{"formula": "AuEr", "sg": "Cmcm", "experiment": "volume = 22.59 Å³/atom (diffraction)", "xc": "DFT (r2SCAN)", "volume [Å³ per atom]": 22.8}
{"formula": "Al₃PtNi₂", "sg": "P4/mmm", "xc": "DFT (r2SCAN)", "volume [Å³ per atom]": 12.6}
{"formula": "Ga₅Ru₆Zr", "sg": "Cmmm", "xc": "DFT (r2SCAN)", "volume [Å³ per atom]": 14.1}
{"formula": "Ba₂GePo₂S₂", "sg": "P2₁/m", "xc": "r2SCAN+rVV10", "volume [Å³ per atom]": 32.7}
{"formula": "Cs2Li2P2S6", "sg": "C2/m", "xc": "r2SCAN+rVV10", "volume [Å³ per atom]": 26.9}
{"formula": "AlMg", "sg": "Cmcm", "xc": "DFT (r2SCAN)", "volume [Å³ per atom]": 19.3}
{"formula": "RuSc₂Ge₂", "sg": "Immm", "xc": "DFT (r2SCAN)", "volume [Å³ per atom]": 17.6}
{"formula": "In₄Zn₃", "sg": "P6/mmm", "xc": "DFT (r2SCAN)", "volume [Å³ per atom]": 21.5}
{"formula": "Cr₈GaZn₃S₁₆", "sg": "R3m", "xc": "DFT (r2SCAN)", "volume [Å³ per atom]": 17.9}
{"formula": "Sc₈CTe₄S₃", "sg": "R3̄m", "xc": "DFT (r2SCAN)", "volume [Å³ per atom]": 20.6}
{"formula": "Al₃FeY₂", "sg": "P6₃/mmc", "xc": "DFT (r2SCAN)", "volume [Å³ per atom]": 19.4}
{"formula": "CoAu2Zn8", "sg": "Immm", "xc": "DFT (r2SCAN)", "volume [Å³ per atom]": 14.6}